LiHTe (No. 40)
functional: DFT (r2SCAN)
calculated band gap: 2.5 eV

Cu2InAuSn2 (No. 115)
functional: DFT (r2SCAN)
D(E) averaged from about 0.4 eV below to about 0.4 eV above E_F: 0.310 states/eV per atom
maximum zone-centre phonon frequency ω_max of the modelled cell: 188.6 cm^-1
mixing energy relative to CuInSn and CuAuSn in the P42/mmc structure: -7.152 meV/atom

VRh (No. 65), under biaxial strain of +4.5% in the (100) plane, other dimensions fixed
functional: hybrid DFT (HSE06)
remark: without LO-TO splitting
highest phonon wavenumber at q = 0 (without LO–TO splitting): 332 cm^-1

YAg2Ga2 (No. 139)
functional: revTPSS
formation energy per atom: -0.4 eV atom⁻¹

CdZn4S5 (No. 160)
functional: revPBE0+SOC
calculated band gap: 3.5 eV
experiment: CdZn4S5 (alloy, F-43m): band gap 3.25 eV (film, 190 nm, optical absorption)

Ba2TaSnO6 (No. 123), P = 4 GPa
functional: hybrid DFT (HSE06)
calculated band gap: 0.0 eV

BaPb2Te3 (No. 164), lattice fixed to that of BaSn2Te3
functional: PET-OMAD-S (machine-learned potential)
minimum optical phonon frequency ω_min at the Γ point (imaginary modes negative): 48.14 cm^-1

Be4IrAl (F-43m)
functional: MS0
formation energy per atom: -0.6 eV atom⁻¹

CdSm2Y (No. 99)
functional: DFT-PBEsol
volume per atom: 30 Å³ per atom

CoNi8 (No. 139)
functional: EAM (force field)
volume per atom: 11 Å³ per atom

MgMn2O8 (No. 164)
functional: optB88-vdW
formation energy per atom: -1.8 eV atom⁻¹

Pb3Si11 (No. 119)
functional: DFT (LDA)
remark: doubtful: it includes the strain energy of another functional's geometry
formation energy per atom: 0.2 eV atom⁻¹